First-principles data

crystal; symmetry; case; functional; remark; computed band gap [eV]; measured
C14H16P2S6; P-1; pressure: 4 GPa; PBEsol+D3(BJ); -; 0.19; -
CGa4Cl6O; R3m; pressure: 1 GPa; rVV10; -; 2.38; -
BiGaPt2Zr2; I-42d; ε_biax = +2% in the (110) plane, all other strains zero; r2SCAN; -; 0.93; -
Sn4CoRuCa2; Amm2; +1% (001) biaxial strain; HSE06; -; 0.00; -
Au5Sn; R32; -1.5% biaxial strain in the (11-20) plane; PBEsol; -; 0.00; unstrained Au5Sn (R32): band gap 0 eV (a metal, no gap)
Y4Au4SiGe3; Cm; +2.4% biaxial strain in the (010) plane; PBEsol; -; 0.00; -
CdI2-type stannic selenide; -; -; LDA; -; 0.59; band gap 0.97 eV (trigonal, indirect)
ordered Mg0.25Hg0.75S; R3m; +1.6% (0001) biaxial strain; evGW0@r²SCAN; -; 0.75; -
LuKO2; P63/mmc; pressure: 10 GPa; WC; -; 3.74; -
ordered Cd0.5Hg0.5S; R3m; +1.5% (10-10) biaxial strain; mBEEF; -; 0.58; -
W; Pm-3n; -0.5% uniaxial strain along [110]; MS1; -; 0.00; unstrained W (β, Pm-3n): band gap 0 eV (a metal, no gap)
AlAuSr2; R3m; with the lattice vectors of Sr2RhAl; LDA; -; 0.00; -
NbAlHfN3; P-3m1; P-3m1-type order, 33% pairs of dissimilar atoms; HSE06; -; 0.00; -
Zr6SiAs2; P-62m; -; HSE06; -; 0.00; -
AuPt2Sr6; P-31m; +2.4% (0001) biaxial strain; HSE06; -; 0.00; -
Sr2AsI; R-3m; -; HISS; -; 2.41; -
Sn2IrCd; Cmcm; -; rMGGAC; -; 0.00; -
Ca2GeSe4; Cmmm; on the lattice of Ca2SnSe4; HSE06; -; 0.51; -
MoNbSiC3; P3m1; P3m1-type order, 21% pairs of dissimilar atoms; HSE06; -; 0.00; -
PdYbAs; P-62m; pressure: 4 GPa; HSE06; 4f levels left out; 0.00; -
MgB2GeO6; R-3; sheared by +1.5% between the [1-100] and [0001] axes; HSE06; -; 6.65; -
LiSb3O4F2; Amm2; -; B1WC; -; 3.57; -
GeF4 (tetrafluorogermane); C2/c; +3% (010) biaxial strain; DD-r²SCANH; -; 13.27; -
wurtzite magnesium telluride; -; -; AM05; -; 2.48; band gap 3.49 eV (β, wurtzite, direct)
ZnCdSe2; R3m; -; B3PW91; -; 2.02; ZnCdSe2 (alloy, F-43m): band gap 2.1 eV (experimental value quoted from Adachi's 2009 compilation)
K3AlF6 (tripotassium hexafluoroaluminate); I4/m; -; rev-vdW-DF2; -; 6.46; -
NbTa2PO10; Cm; with the lattice vectors of Ta2NbVO10; SCAN; -; 2.83; -
WMoAs2Br2; P3m1; +2% biaxial strain in the (0001) plane; GW (G0W0 from PBEsol); -; 0.79; -
InGaAl10N10As2; P1; -; HSE06; doubtful; 0.27; -
Cr5MgSe8; F-43m; -; HSE06; -; 0.00; -
CFN; Imm2; at 2 GPa; B1WC; -; 7.29; -
Sc4Sr3O9; R3; -; vdW-DF-C09; -; 3.63; -